Computed values

Ga$_{5}$P$_{4}$Sb (#8) was studied in r2SCAN, where its average distance from the P site to its 4 nearest neighbors equals 2.379 Å.
Within RPA@r2SCAN, the gold tin antimonide AuSnSb$_{2}$ (#65) (remark: doubtful: it includes the strain energy of another functional's geometry) is found to have an enthalpy of formation of 0.02 eV per atom.
Within HSE06+D3(BJ), 1T-VS$_{2}$ (#164) is found to have a net magnetization of 0.33 μ_B/atom.
Within r2SCAN, Ag2PbSe2Te (Cmc21) is found to have a crystallographic density D$_{x}$ of 6.373 g/cm3, a mean nearest-neighbor separation of 2.662 Å, an a-axis length of 13.14 Å, a b-axis lattice constant of 7.661 Å, a lattice parameter c of 7.336 Å and an average distance from the Pb site to its 4 nearest neighbors of 2.796 Å.
Within r2SCAN, the Sc-Ti-Mn compound ScTiMn$_{4}$ (#216) (remark: doubtful) is found to have a net magnetization of 0.58 μ_B/atom.
Within MACE-MPA-0+D3(BJ) (machine-learned potential), the indium gallium oxide InGaO$_{3}$ (#36) (-1.5% strain applied along the [100] axis) is found to have an atomic volume of 12.7 Å^3/atom. When unstrained InGaO3 (P63/mmc) is measured, the volume is 11.42 Å³/atom (diffraction).
Within PET-MAD-S 1.6 (machine-learned potential), the magnesium lanthanum gold germanide MgLaAuGe$_{2}$ (#119) is found to have an enthalpy of formation of -0.73 eV per atom.
the Pd-Al compound PdAl$_{2}$ (#225) was studied in vdW-DF3-opt1, where its DOS within ~0.4 eV of E$_{F}$ equals 0.405 states/eV per atom.
Within MACE-MPA-0 (machine-learned potential), Hg$_{5}$S$_{4}$Se (#160) (remark: without LO-TO splitting) is found to have a highest-frequency Γ mode without LO–TO splitting of 257 cm⁻¹.
Sr$_{2}$MgTeO$_{6}$ (#12) was studied in LC-ωPBE+SOC, where its computed direct band gap equals 10.25 eV.
Rb3KPo2 (P-4m2) was studied in r2SCAN+D3(BJ)-ATM, where its average high-frequency dielectric constant equals 3.528 and its isotropically averaged refractive index n(λ → ∞) equals 1.878.
NbW2RuC4 (Cmm2) was studied in r2SCAN, where its electrical resistivity at 300 K equals 30.4 micro-ohm cm.
Mg$_{2}$Si$_{2}$P$_{3}$As (#5) was studied in PBEsol+D3, where its computed direct band gap equals 1.170 eV.
the V-Ta-W compound VTa$_{2}$W$_{3}$ (#123) was studied in OFR2, where its DOS within ~0.2 eV of E$_{F}$ equals 0.815 states/eV per atom.
HfZrInAl (P4mm) was studied in PBEsol, where its compression modulus equals 109 GPa.
Within PET-MAD-S 1.6+D3(BJ) (machine-learned potential), SbSeS (#8) is found to have a compression modulus of 24 GPa.
Within PET-MAD-S 1.6 (machine-learned potential), the Ta-V-W compound Ta$_{3}$V$_{2}$W (#65) (at the lattice parameters of Ta$_{3}$Nb$_{2}$W) (remark: without LO-TO splitting) is found to have a highest-frequency Γ mode without LO–TO splitting of 221 cm⁻¹.
Within r2SCAN, the vanadium silicide VSi (#198) is found to have a DOS within ~0.2 eV of E$_{F}$ of 0.445 states/eV per atom.
MgGa2Se4 (P-42m) (on the lattice of MgAl2Se4) was studied in HSE06, where its computed E$_{gap}$ equals 2.28 eV. When unstrained MgGa2Se4 (defect chalcopyrite-like, tetragonal, I-4) is measured, the band gap is 2.96 eV (powder, 300 K, UV-Vis-NIR diffuse reflectance).
Within PET-OMAD-S (machine-learned potential), the tungsten gallium carbide W$_{2}$GaC (#160) ((0001)-plane biaxial strain: +1.2%) is found to have a lowest optical phonon frequency at Γ (imaginary shown as negative) of 103.4 cm⁻¹.
Within r2SCAN, the Mn-Zn compound MnZn$_{12}$ (#204) (at the lattice parameters of MnAl$_{12}$) (remark: doubtful) is found to have a lowest optical phonon frequency at Γ (imaginary shown as negative) of 48.00 cm⁻¹.
Within SCAN0, zinc blende BP (#216) (-2.4% strain applied along the [001] axis) is found to have a computed E$_{gap}$ of 2.34 eV. In the lab, unstrained BP (F-43m) shows a band gap of 2.1 eV.
NaAuF2 (P63/mmc) was studied in PBEsol (remark: doubtful: two programs disagree under PBEsol), where its spectral reflectance at 589 nm equals 26.24 % and its 589 nm extinction coefficient equals 0.818.
HfSnS$_{2}$Te$_{2}$ (#156) was studied in r2SCAN+D3(BJ), where its lowest optical phonon frequency at Γ (imaginary shown as negative) equals 19.36 cm⁻¹.